tetragonal CaSn4Te5 in I4/m was studied in r2SCAN+rVV10, where its shear modulus equals 28 GPa and its Young's modulus equals 70 GPa.
cubic Ba3SrSc2Ta2O12 in Pn-3m was studied in an optimally tuned hybrid (PBE-based), where its tuned share of exact exchange at short range equals 24.5 % and its spread of the Wannier function that it's tuned on equals 1.42 Å².
Within linear response in r2SCAN, rhombohedral Fr2Rb2Se in R-3m is found to have an electron-phonon coupling λ in r2SCAN of 0.19.
VW2Mo2 in C2/m was studied in DFT-r2SCAN, where its density equals 13.29 g/cm³, its energy above competing phases equals 19 meV/atom, its cohesive energy equals 6.44 eV/atom and its states at Fermi level equals 0.43 per eV per atom.
The (110) surface of IrTe3 in Pca21 was studied in r2SCAN+rVV10, where its surface energy equals 0.65 J/m2.
Within DFT-r2SCAN, Pd2S in Pn-3m is found to have a calculated band gap of 0.00 eV.
Within DFT-r2SCAN, hexagonal Mo3N4 in P63/m is found to have a density of 6.81 g/cm³, an energy above competing phases of 148 meV/atom, a cohesive energy of 5.56 eV/atom and a states at Fermi level of 0.32 per eV per atom.
rhombohedral Ba3Y4O9 in R3 was studied in DFT-r2SCAN, where its calculated least direct gap equals 4.24 eV. Experiment gives it a band gap of 5.59 eV (powder, diffuse reflectance).
Within DFT-r2SCAN, monoclinic CuGe2P3 in Cc is found to have a magnetic moment of 0.00 μB/atom.
orthorhombic Cs4NiPdBiP3 in Amm2 was studied in DFT-r2SCAN, where its density equals 4.91 g/cm³, its energy above competing phases equals 39 meV/atom and its cohesive energy equals 2.97 eV/atom.
rhombohedral BaBiO3 was studied in DFT-r2SCAN, where its density equals 7.90 g/cm³ and its cohesive energy equals 4.56 eV/atom. In experiments on BaBiO3 (orthorhombic), the density is 7.88 g/cm³.
rhombohedral Cu14Zn9Si3 in R3m was studied in DFT-r2SCAN, where its volume equals 12.4 Å³/atom.